DFT results

r2SCAN+U gives rhombohedral F6NiSr (space group R-3, no. 148) a ΔE_f of -2.7 eV/atom.
r2SCAN meta-GGA gives Na2O2 (space group P63/mmc) a decomposition energy ΔE_d (compound minus competing phases) of 15 meV/atom.
r2SCAN+rVV10 gives tetragonal BiLaO2Te (space group P4/nmm, no. 129) a cell volume per atom of 21 A^3/atom.
In experiments on Bi2MoO6 (gamma, Pca21), the highest zone-centre phonon is 853 cm⁻¹ (powder, Raman). r2SCAN meta-GGA predicts that orthorhombic Bi2MoO6 (space group Aea2, no. 41) (remark: without LO-TO splitting) has an ω_max(Γ) of 953 cm⁻¹.
HSE06 hybrid DFT predicts that tetragonal Cl4Mg5Na4Se5 (space group I4/mmm, no. 139) has a calculated bandgap energy of 2.9 eV.
r2SCAN+rVV10 predicts that tetragonal Al2GeMgSb4 (space group I-4, no. 82) has a calculated Kane energy parameter of the lowest vertical band-to-band transition of 3.27 eV.
DD-r2SCANH with spin-orbit coupling predicts that trigonal Na2Nb3O9Rb (space group P3c1, no. 158) has a calculated bandgap energy of 4.5 eV.
r2SCAN+rVV10 gives Ba4Bi2O (space group I4/mmm) a net magnetic moment μ of 0.0 μB per atom.
HSE06 hybrid DFT gives Rb2CdF4 (space group I4/mmm) a calculated smallest direct band-gap energy E_g,dir of 7.10 eV.
HSE06 hybrid DFT gives cubic GePtSe (space group P213, no. 198) a calculated smallest direct band-gap energy E_g,dir of 1.56 eV.
HSE06 hybrid DFT gives monoclinic ClF6Li3 (space group Cm, no. 8) a ΔE_f of -2.0 eV/atom.
Measurements on BrGaTe (phase not stated) find a density of 4.83 g/cm³. r2SCAN+rVV10 predicts that orthorhombic BrGaTe (space group Pnnm, no. 58) has a density ρ of 4.98 g/cc, a decomposition energy ΔE_d (compound minus competing phases) of -48 meV/atom and a cohesion energy of 3.01 eV/atom.
As measured, S2W (P63/mmc) has a band gap of 1.49 eV (scanning tunnelling spectroscopy). HSE06 hybrid DFT predicts that orthorhombic S2W (space group Pnnm, no. 58) has a calculated bandgap energy of 0.0 eV.
r2SCAN+rVV10 gives monoclinic O5TeW (space group Cc, no. 9) a calculated bandgap energy of 2.6 eV.
r2SCAN meta-GGA gives rhombohedral Au2InLi4Sn (space group R3m, no. 160) a density ρ of 8.00 g/cc, a decomposition energy ΔE_d (compound minus competing phases) of -1 meV/atom, a cohesion energy of 2.89 eV/atom and a DOS(E_F) of 0.27 per eV per atom.
r2SCAN meta-GGA predicts that tetragonal AuBaK3Mg (space group P4/nmm, no. 129) has a ΔE_f of -0.3 eV/atom.
r2SCAN+rVV10 predicts that trigonal IrPt3Sr4 (space group P-3m1, no. 164) has a density ρ of 8.65 g/cc, a decomposition energy ΔE_d (compound minus competing phases) of 81 meV/atom, a cohesion energy of 4.86 eV/atom and a DOS(E_F) of 0.51 per eV per atom.
r2SCAN+D4 predicts that monoclinic INZr (space group C2/c, no. 15) (remark: without LO-TO splitting) has an ω_max(Γ) of 652 cm⁻¹.
r2SCAN+rVV10 predicts that orthorhombic Br3RbSn (space group Pnma, no. 62) has a cell volume per atom of 36 A^3/atom.
r2SCAN+rVV10 predicts that triclinic Cl7Ge2Li3 (space group P-1, no. 2) has a static relative permittivity of 34.
r2SCAN meta-GGA gives triclinic Mo2O15Te2W (space group P1, no. 1) a net magnetic moment μ of 0.0 μB per atom.
r2SCAN+rVV10 predicts that rhombohedral CuHS (space group R3m, no. 160) has a calculated bandgap energy of 1.0 eV.
r2SCAN meta-GGA gives rhombohedral BeBr3Rb (space group R3m, no. 160) a ΔE_f of -1.5 eV/atom.
r2SCAN meta-GGA predicts that tetragonal CuLi5Sn2 (space group I-42d, no. 122) has a net magnetic moment μ of 0.0 μB per atom.
r2SCAN meta-GGA gives rhombohedral BiNaSe2 (space group R-3m, no. 166) (remark: without LO-TO splitting) an ω_max(Γ) of 169 cm⁻¹.
Boltzmann equation in r2SCAN predicts that orthorhombic Ac2Ge2O7 (space group Cmc21, no. 36) (temperature: 300) has a lattice thermal conductivity (κ_xx + κ_yy + κ_zz)/3 at 300 K in r2SCAN of 1.7 W/(m·K), a lattice contribution to the thermal conductivity along the least conducting axis at 300 K, calculated by solving the BTE with the r²SCAN functional of 1.30 W/(m·K), a κ_ph anisotropy ratio (max/min, 300 K, r2SCAN-BTE) of 1.73, a mean phonon Γ/ω (r2SCAN, 300 K) of 6.4 % and a proportion of κ_L due to wave-like phonon tunnelling at 300 K (Boltzmann equation, r2SCAN) of 40 %.
r2SCAN+rVV10 gives orthorhombic Cs2Hg3Se4 (space group Ibam, no. 72) a net magnetic moment μ of 0.0 μB per atom.
r2SCAN, of the electrons alone, at long wavelengths gives triclinic Nd2O7Ti2 (space group P-1, no. 2) a refractive index of 2.277 and a birefringence of 0.123.
r2SCAN+rVV10 predicts that rhombohedral S6Ta3Tl2 (space group R32, no. 155) has a ΔE_f of -1.1 eV/atom.
DFT (PBE) gives cubic H4LiNi3 (space group Pm-3m, no. 221) a net magnetic moment μ of 0.0 μB per atom.
r2SCAN meta-GGA gives cubic BeLi6O4 (space group P-43m, no. 215) a density ρ of 2.08 g/cc and a cohesion energy of 4.37 eV/atom.
r2SCAN meta-GGA gives rhombohedral Li6Si4Sr (space group R-3c, no. 167) a density ρ of 1.99 g/cc, a cohesion energy of 2.95 eV/atom and a DOS(E_F) of 0.044 per eV per atom.